Calculated properties

Ti₅Si₃ (P6₃/mcm) / DFT (r2SCAN) (remark: metallic, and in good metals electrons carry most of the heat) / electron thermal conductivity ke at 300 K (WF law) 16 W/m-K / K/μ 1.44 / longitudinal sound velocity 8.06 km s⁻¹ / transverse acoustic velocity 4.84 km s⁻¹ / vm 5.35 km s⁻¹ / Debye temperature (ΘD) 642 K / minimum lattice thermal conductivity 1.6 W/m-K [measured: Debye temperature 506 K]
CaRhPdP₂ (I4̄m2) / DFT (r2SCAN) (remark: metallic, and in good metals electrons carry most of the heat) / electron thermal conductivity ke at 300 K (WF law) 25 W/m-K / K/μ 2.90 / longitudinal sound velocity 5.54 km s⁻¹ / transverse acoustic velocity 2.69 km s⁻¹ / vm 3.03 km s⁻¹ / Debye temperature (ΘD) 357 K / minimum lattice thermal conductivity 0.96 W/m-K
B2 RhBe / DFT (r2SCAN) (remark: metallic, and in good metals electrons carry most of the heat) / electron thermal conductivity ke at 300 K (WF law) 120 W/m-K / K/μ 2.00 / longitudinal sound velocity 6.54 km s⁻¹ / transverse acoustic velocity 3.58 km s⁻¹ / vm 3.99 km s⁻¹ / Debye temperature (ΘD) 542 K / minimum lattice thermal conductivity 1.6 W/m-K
CaPd₄Si₂ (P4₂/mnm) / DFT (r2SCAN) (remark: metallic, and in good metals electrons carry most of the heat) / electron thermal conductivity ke at 300 K (WF law) 33 W/m-K / K/μ 2.99 / longitudinal sound velocity 5.20 km s⁻¹ / transverse acoustic velocity 2.50 km s⁻¹ / vm 2.81 km s⁻¹ / Debye temperature (ΘD) 330 K / minimum lattice thermal conductivity 0.88 W/m-K
Ti3NbAl2N2 (P3m1) / DFT (r2SCAN) (remark: metallic, and in good metals electrons carry most of the heat) / electron thermal conductivity ke at 300 K (WF law) 27 W/m-K / K/μ 1.44 / longitudinal sound velocity 8.25 km s⁻¹ / transverse acoustic velocity 4.96 km s⁻¹ / vm 5.48 km s⁻¹ / Debye temperature (ΘD) 688 K / minimum lattice thermal conductivity 1.8 W/m-K
Y₂InN (P6₃/mmc) / DFT (r2SCAN) (remark: metallic, and in good metals electrons carry most of the heat) / electron thermal conductivity ke at 300 K (WF law) 14 W/m-K / K/μ 1.62 / longitudinal sound velocity 5.23 km s⁻¹ / transverse acoustic velocity 3.04 km s⁻¹ / vm 3.38 km s⁻¹ / Debye temperature (ΘD) 363 K / minimum lattice thermal conductivity 0.82 W/m-K
TiTaAu (P4/nmm) / DFT (r2SCAN) (remark: metallic, and in good metals electrons carry most of the heat) / electron thermal conductivity ke at 300 K (WF law) 24 W/m-K / K/μ 2.64 / longitudinal sound velocity 4.31 km s⁻¹ / transverse acoustic velocity 2.16 km s⁻¹ / vm 2.43 km s⁻¹ / Debye temperature (ΘD) 280 K / minimum lattice thermal conductivity 0.72 W/m-K
YPdGa₂Al₄ (P4/mmm) / DFT (r2SCAN) (remark: metallic, and in good metals electrons carry most of the heat) / electronic contribution to the thermal conductivity (WF law, PBEsol, 300 K) 35 W/m-K / K/μ 1.88 / longitudinal sound velocity 5.79 km s⁻¹ / transverse acoustic velocity 3.23 km s⁻¹ / vm 3.60 km s⁻¹ / Debye temperature (ΘD) 408 K / minimum lattice thermal conductivity 0.99 W/m-K
Ir₂TiAl (I4/mmm) / DFT (r2SCAN) (remark: metallic, and in good metals electrons carry most of the heat) / electron thermal conductivity ke at 300 K (WF law) 24 W/m-K / K/μ 1.90 / longitudinal sound velocity 5.65 km s⁻¹ / transverse acoustic velocity 3.14 km s⁻¹ / vm 3.50 km s⁻¹ / Debye temperature (ΘD) 430 K / minimum lattice thermal conductivity 1.1 W/m-K
HfTiMoNi (P4mm) / DFT (r2SCAN) (remark: metallic, and in good metals electrons carry most of the heat) / electron thermal conductivity ke at 300 K (WF law) 27 W/m-K / K/μ 3.08 / longitudinal sound velocity 4.85 km s⁻¹ / transverse acoustic velocity 2.31 km s⁻¹ / vm 2.60 km s⁻¹ / Debye temperature (ΘD) 308 K / minimum lattice thermal conductivity 0.84 W/m-K
Pt₂Cu₅Au (I4/mmm) / DFT (r2SCAN) (remark: metallic, and in good metals electrons carry most of the heat) / electron thermal conductivity ke at 300 K (WF law) 230 W/m-K / K/μ 3.14 / longitudinal sound velocity 4.35 km s⁻¹ / transverse acoustic velocity 2.06 km s⁻¹ / vm 2.32 km s⁻¹ / Debye temperature (ΘD) 291 K / minimum lattice thermal conductivity 0.84 W/m-K
GdAl3 (R-3m) / DFT (r2SCAN) (remark: metallic, and in good metals electrons carry most of the heat) / electronic contribution to the thermal conductivity (WF law, PBEsol, 300 K) 35 W/m-K / K/μ 1.32 / longitudinal sound velocity 5.40 km s⁻¹ / transverse acoustic velocity 3.31 km s⁻¹ / vm 3.66 km s⁻¹ / Debye temperature (ΘD) 404 K / minimum lattice thermal conductivity 0.92 W/m-K
BaSrSnGe (Amm2) / DFT (r2SCAN) (remark: metallic, and in good metals electrons carry most of the heat) / electron thermal conductivity ke at 300 K (WF law) 14 W/m-K / K/μ 1.53 / longitudinal sound velocity 3.58 km s⁻¹ / transverse acoustic velocity 2.12 km s⁻¹ / vm 2.34 km s⁻¹ / Debye temperature (ΘD) 215 K / minimum lattice thermal conductivity 0.41 W/m-K
Ti₂AuC (R3̄m) / DFT (r2SCAN) (remark: metallic, and in good metals electrons carry most of the heat) / electron thermal conductivity ke at 300 K (WF law) 20 W/m-K / K/μ 2.18 / longitudinal sound velocity 5.50 km s⁻¹ / transverse acoustic velocity 2.94 km s⁻¹ / vm 3.28 km s⁻¹ / Debye temperature (ΘD) 406 K / minimum lattice thermal conductivity 1.1 W/m-K
V₄Al₃ (I4/mmm) / DFT (r2SCAN) (remark: metallic, and in good metals electrons carry most of the heat) / electron thermal conductivity ke at 300 K (WF law) 37 W/m-K / K/μ 1.57 / longitudinal sound velocity 7.70 km s⁻¹ / transverse acoustic velocity 4.52 km s⁻¹ / vm 5.01 km s⁻¹ / Debye temperature (ΘD) 616 K / minimum lattice thermal conductivity 1.6 W/m-K
rock-salt YS (Fm-3m) / DFT (r2SCAN) (remark: metallic, and in good metals electrons carry most of the heat) / electron thermal conductivity ke at 300 K (WF law) 30 W/m-K / K/μ 2.08 / longitudinal sound velocity 5.88 km s⁻¹ / transverse acoustic velocity 3.18 km s⁻¹ / vm 3.55 km s⁻¹ / Debye temperature (ΘD) 383 K / minimum lattice thermal conductivity 0.89 W/m-K [measured: longitudinal speed of sound 5.794 km/s (single crystal, isotropic average of ultrasonic single-crystal elastic constants), transverse speed of sound 3181 m/s, or 3.181 km/s (NaCl type, polycrystal), mean speed of sound 3.546 km/s (single crystal, isotropic average of ultrasonic single-crystal elastic constants), Debye temperature 387 K (NaCl structure, from elastic constants, from measured elastic constants)]
Ti2CuB2 (Cmmm) / DFT (r2SCAN) (remark: metallic, and in good metals electrons carry most of the heat) / electron thermal conductivity ke at 300 K (WF law) 42 W/m-K / K/μ 1.31 / longitudinal sound velocity 8.41 km s⁻¹ / transverse acoustic velocity 5.17 km s⁻¹ / vm 5.70 km s⁻¹ / Debye temperature (ΘD) 769 K / minimum lattice thermal conductivity 2.1 W/m-K
NiZnAl₄ (I4₁/amd) / DFT (r2SCAN) (remark: metallic, and in good metals electrons carry most of the heat) / electron thermal conductivity ke at 300 K (WF law) 110 W/m-K / K/μ 1.79 / longitudinal sound velocity 6.66 km s⁻¹ / transverse acoustic velocity 3.77 km s⁻¹ / vm 4.19 km s⁻¹ / Debye temperature (ΘD) 495 K / minimum lattice thermal conductivity 1.2 W/m-K
CoB (Cmcm) / DFT (r2SCAN) (remark: metallic, and in good metals electrons carry most of the heat) / electron thermal conductivity ke at 300 K (WF law) 53 W/m-K / K/μ 1.84 / longitudinal sound velocity 8.27 km s⁻¹ / transverse acoustic velocity 4.64 km s⁻¹ / vm 5.16 km s⁻¹ / Debye temperature (ΘD) 780 K / minimum lattice thermal conductivity 2.5 W/m-K [measured: CoB (Pnma): Debye temperature 696 K (calorimetric, low-temperature specific heat)]
orthorhombic RhGe / DFT (r2SCAN) (remark: metallic, and in good metals electrons carry most of the heat) / electron thermal conductivity ke at 300 K (WF law) 18 W/m-K / K/μ 2.65 / longitudinal sound velocity 5.13 km s⁻¹ / transverse acoustic velocity 2.57 km s⁻¹ / vm 2.89 km s⁻¹ / Debye temperature (ΘD) 347 K / minimum lattice thermal conductivity 0.94 W/m-K [measured: Debye temperature 303 K (orthorhombic MnP-type, ceramic, calorimetric, low-temperature specific heat fit below 6 K)]
BaSrPdZn (R3m) / r2SCAN+rVV10 (remark: metallic, and in good metals electrons carry most of the heat) / electronic thermal conductivity at 300 K from the Wiedemann–Franz law (r2SCAN) 23 W/m-K / K/μ 2.83 / longitudinal sound velocity 2.74 km s⁻¹ / transverse acoustic velocity 1.34 km s⁻¹ / vm 1.51 km s⁻¹ / Debye temperature (ΘD) 137 K / minimum lattice thermal conductivity 0.28 W/m-K
HfCoAl₂ (Cmcm) / DFT (r2SCAN) (remark: metallic, and in good metals electrons carry most of the heat) / electron thermal conductivity ke at 300 K (WF law) 27 W/m-K / K/μ 1.78 / longitudinal sound velocity 5.72 km s⁻¹ / transverse acoustic velocity 3.24 km s⁻¹ / vm 3.60 km s⁻¹ / Debye temperature (ΘD) 433 K / minimum lattice thermal conductivity 1.1 W/m-K
FeCo5Ga4 (P4/mmm) / DFT (r2SCAN) (remark: metallic, and in good metals electrons carry most of the heat) / electronic contribution to the thermal conductivity (WF law, PBEsol, 300 K) 56 W/m-K / K/μ 1.93 / longitudinal sound velocity 5.92 km s⁻¹ / transverse acoustic velocity 3.27 km s⁻¹ / vm 3.65 km s⁻¹ / Debye temperature (ΘD) 479 K / minimum lattice thermal conductivity 1.4 W/m-K
YMg₂ (Fd3̄m) / DFT (r2SCAN) (remark: metallic, and in good metals electrons carry most of the heat) / electron thermal conductivity ke at 300 K (WF law) 20 W/m-K / K/μ 1.82 / longitudinal sound velocity 5.13 km s⁻¹ / transverse acoustic velocity 2.89 km s⁻¹ / vm 3.21 km s⁻¹ / Debye temperature (ΘD) 322 K / minimum lattice thermal conductivity 0.69 W/m-K
MgZrAgAu (F-43m) / DFT (r2SCAN) (remark: metallic, and in good metals electrons carry most of the heat) / electron thermal conductivity ke at 300 K (WF law) 28 W/m-K / K/μ 2.99 / longitudinal sound velocity 4.22 km s⁻¹ / transverse acoustic velocity 2.03 km s⁻¹ / vm 2.28 km s⁻¹ / Debye temperature (ΘD) 256 K / minimum lattice thermal conductivity 0.65 W/m-K
ZrPd₃ (Pm3̄m) / DFT (r2SCAN) (remark: metallic, and in good metals electrons carry most of the heat) / electron thermal conductivity ke at 300 K (WF law) 45 W/m-K / K/μ 2.29 / longitudinal sound velocity 5.27 km s⁻¹ / transverse acoustic velocity 2.77 km s⁻¹ / vm 3.10 km s⁻¹ / Debye temperature (ΘD) 366 K / minimum lattice thermal conductivity 0.95 W/m-K
Ir₂AuZn₄ (Cmmm) / DFT (r2SCAN) (remark: metallic, and in good metals electrons carry most of the heat) / electron thermal conductivity ke at 300 K (WF law) 100 W/m-K / K/μ 2.60 / longitudinal sound velocity 4.41 km s⁻¹ / transverse acoustic velocity 2.22 km s⁻¹ / vm 2.49 km s⁻¹ / Debye temperature (ΘD) 298 K / minimum lattice thermal conductivity 0.80 W/m-K
ScZrAl (P4/nmm) / DFT (r2SCAN) (remark: metallic, and in good metals electrons carry most of the heat) / electron thermal conductivity ke at 300 K (WF law) 17 W/m-K / K/μ 1.77 / longitudinal sound velocity 5.90 km s⁻¹ / transverse acoustic velocity 3.35 km s⁻¹ / vm 3.73 km s⁻¹ / Debye temperature (ΘD) 402 K / minimum lattice thermal conductivity 0.92 W/m-K
Ta₄GeSiC₂ (P6̄m2) / DFT (r2SCAN) (remark: metallic, and in good metals electrons carry most of the heat) / electronic contribution to the thermal conductivity (WF law, PBEsol, 300 K) 42 W/m-K / K/μ 1.98 / longitudinal sound velocity 5.52 km s⁻¹ / transverse acoustic velocity 3.03 km s⁻¹ / vm 3.38 km s⁻¹ / Debye temperature (ΘD) 418 K / minimum lattice thermal conductivity 1.1 W/m-K
Ta₂V₃Mo (R3̄m) / DFT (r2SCAN) (remark: metallic, and in good metals electrons carry most of the heat) / electron thermal conductivity ke at 300 K (WF law) 51 W/m-K / K/μ 2.54 / longitudinal sound velocity 5.57 km s⁻¹ / transverse acoustic velocity 2.83 km s⁻¹ / vm 3.17 km s⁻¹ / Debye temperature (ΘD) 380 K / minimum lattice thermal conductivity 1.0 W/m-K
Mo₆AlSi (Pm3̄) / DFT (r2SCAN) (remark: metallic, and in good metals electrons carry most of the heat) / electron thermal conductivity ke at 300 K (WF law) 42 W/m-K / K/μ 1.80 / longitudinal sound velocity 7.02 km s⁻¹ / transverse acoustic velocity 3.96 km s⁻¹ / vm 4.41 km s⁻¹ / Debye temperature (ΘD) 534 K / minimum lattice thermal conductivity 1.4 W/m-K
LaTa₂Ir₂ (I4/mmm) / DFT (r2SCAN) (remark: metallic, and in good metals electrons carry most of the heat) / electron thermal conductivity ke at 300 K (WF law) 42 W/m-K / K/μ 2.69 / longitudinal sound velocity 4.16 km s⁻¹ / transverse acoustic velocity 2.07 km s⁻¹ / vm 2.32 km s⁻¹ / Debye temperature (ΘD) 250 K / minimum lattice thermal conductivity 0.60 W/m-K